DFT results

Na2Cu2TeO6 (C2/m) | HSE06 | theoretical smallest direct gap: 3.841 eV | largest spin moment on one atom: 0.735 μB
Ag5 Cu1 Sn2 (Pm), uniaxially strained by -1% along [100] | PBEsol | volume: 17 Å³/atom
MnCo (Amm2) | PET-OMat-S (machine-learned potential) | volume: 10 Å³/atom
Al1 As1 Ga2 Sb2 (P3m1) | PET-OMat-S (machine-learned potential) | elastic constant C44: 27.57 GPa
Al2AsBi (P-4m2) | r2SCAN (remark: doubtful) | mean electronic relative permittivity: 11.29 | long-wavelength refractive index (mean over directions): 3.359
As1 In5 P4 (I$\bar{4}$), P = 2 GPa | PBE+D3 | volume: 26 Å³/atom
hafnium germanate (P$\bar{4}$2$_1$m) | AM05 | volume: 11 Å³/atom; vs observed: HfGeO4 (I41/a): volume = 10.34 Å³/atom (diffraction)
rhombohedral Ni3Se2 (R32) | PBEsol | volume: 15 Å³/atom; vs observed: volume = 15.22 Å³/atom (diffraction)
Al2 As3 Ga1 In1 P1 (Pm), +1% equibiaxial strain in (001) | PBEsol | lattice constant a: 5.753 Å | lattice constant b: 4.079 Å | lattice constant c: 8.065 Å | density: 4.337 g/cm³ | mean distance to the nearest neighbour: 2.442 Å | shortest distance from P to its first shell of neighbours: 2.369 Å
B1 F1 Ni2 O3 (Pnma) | r2SCAN | theoretical gap between filled and empty bands at the mesh's k-points, which can be wider than the band gap (0 if under 0.1 eV): 2.03 eV
Cd3 S5 Te1 Zn3 (P3m1) | Stillinger-Weber (force field) (remark: without LO-TO splitting) | highest zone-center phonon frequency: 441 cm-1
Ni7Al2Pb2 (P-6m2) | MACE-MPA-0 (machine-learned potential) | elastic constant C44: 15.09 GPa
N2 Pb1 Zr1 (P3m1), P = 6 GPa | PBE+D3(BJ) | volume: 18 Å³/atom
Br2 O2 Pb1 Zr1 (P4mm) | PBE+D3(BJ) (remark: doubtful) | hole mass (harmonic mean over directions): 1.033 m_e
anatase hafnium dioxide | LDA | density: 8.632 g/cm³; vs observed: HfO2 (phase not stated): density = 10.108 g/cm³ (X-ray diffraction)
strontium hafnium oxide (P4mm) | CHGNet 0.3.0 (machine-learned potential) (remark: doubtful; without LO-TO splitting) | highest zone-center phonon frequency: 559 cm-1